tetragonal ZnNi₃ in No. 139 by PBEsol → a 3.538 angstrom, c lattice constant 13.94 angstrom, D_calc 9.195 g cm⁻³, average nearest-neighbor distance 2.478 angstrom
orthorhombic Hg₄CdSeTe₄ in No. 44 by r2SCAN → a 4.593 angstrom, lattice constant b 22.94 angstrom, c lattice constant 6.476 angstrom, D_calc 7.320 g cm⁻³, average nearest-neighbor distance 2.772 angstrom
monoclinic C₂₈H₁₆N₂ in No. 15 by HSE06+D3 → a 10.92 angstrom, lattice constant b 23.91 angstrom, D_calc 1.325 g cm⁻³, average nearest-neighbor distance 1.161 angstrom, lattice angle β of the conventional cell 97.46 deg, shortest C–neighbor distance in the first coordination shell 1.080 angstrom [experiment: a = 11.053, b = 23.965, c = 7.263 Å (190 K, on the paper's own axes)]
Pt2Mo-type Ni₂V in No. 71, under biaxial strain of +1.2% in the (001) plane by r2SCAN → a 2.533 angstrom, lattice constant b 3.573 angstrom, c lattice constant 7.474 angstrom, D_calc 8.264 g cm⁻³, average nearest-neighbor distance 2.477 angstrom, shortest Ni–neighbor distance in the first coordination shell 2.477 angstrom [experiment: Ni2V (Immm): a = 2.559, b = 3.549, c = 7.641 Å (diffraction, on the paper's own axes)]
triclinic C₁₀H₈Cl₂F₂N₂Pt in No. 2, pressurized to 0.5 GPa by r2SCAN+D3(BJ) → a 6.657 angstrom, lattice constant b 6.966 angstrom, c lattice constant 7.446 angstrom, D_calc 2.744 g cm⁻³, average nearest-neighbor distance 1.277 angstrom [experiment: C10H8Cl2F2N2Pt (P-1): a = 6.956, b = 7.019, c = 7.63 Å (150 K, diffraction structure determination, on the paper's own axes)]
tetragonal InAgSe₂ by HSE06 → a 6.165 angstrom, c lattice constant 11.90 angstrom, D_calc 5.590 g cm⁻³, average nearest-neighbor distance 2.622 angstrom, shortest Se–neighbor distance in the first coordination shell 2.604 angstrom, distance from Se to its farthest first-shell neighbor 2.674 angstrom [experiment: a = 6.095, c = 11.69 Å (chalcopyrite, 298 K), density = 5.81 g/cm³ (chalcopyrite, X-ray)]
trigonal Re₂SSeTe₂ in No. 156 by r2SCAN+rVV10 (remark: doubtful) → a 3.338 angstrom, c lattice constant 26.89 angstrom, average distance from the Re site to its 6 nearest neighbors 2.586 angstrom
1T-NbSe₂ by r2SCAN+D3(BJ) → a 3.480 angstrom, c lattice constant 6.232 angstrom, D_calc 6.374 g cm⁻³, average nearest-neighbor distance 2.598 angstrom, shortest Nb–neighbor distance in the first coordination shell 2.598 angstrom, distance from Nb to its farthest first-shell neighbor 2.598 angstrom [experiment: a = 3.53, c = 6.29 Å (CdI2 type, listed with 1050 C); NbSe2 (2H, P63/mmc): density = 6.3 g/cm³]
hexagonal Sc₂KRbS₄ in No. 187 by HSE06 → a 3.835 angstrom, c lattice constant 14.87 angstrom, D_calc 3.005 g cm⁻³, average nearest-neighbor distance 2.765 angstrom
rhombohedral Co₃MnHf₂ in No. 166, under biaxial strain of -1.5% in the (0001) plane by PBEsol → a 4.805 angstrom, c lattice constant 11.64 angstrom, D_calc 12.60 g cm⁻³, average nearest-neighbor distance 2.520 angstrom, shortest Hf–neighbor distance in the first coordination shell 2.790 angstrom, distance from Hf to its farthest first-shell neighbor 2.935 angstrom
rhombohedral ordered Zr₀.₇₅Ti₀.₂₅S₂ in No. 166, pressurized to 1 GPa by HSE06+D3 → a 7.168 angstrom, c lattice constant 17.71 angstrom, D_calc 3.653 g cm⁻³, average nearest-neighbor distance 2.477 angstrom, shortest Zr–neighbor distance in the first coordination shell 2.532 angstrom, distance from Zr to its farthest first-shell neighbor 2.545 angstrom
triclinic C₆H₁₁NO₂ in No. 2, uniaxially strained by +1% along [010] by r2SCAN+D3(BJ) → a 5.046 angstrom, lattice constant b 6.402 angstrom, c lattice constant 10.78 angstrom, D_calc 1.410 g cm⁻³, average nearest-neighbor distance 1.106 angstrom, shortest O–neighbor distance in the first coordination shell 1.257 angstrom [experiment: C6H11NO2 (P-1): a = 5.123, b = 6.374, c = 10.931 Å (293 K, X-ray diffraction, on the paper's own axes)]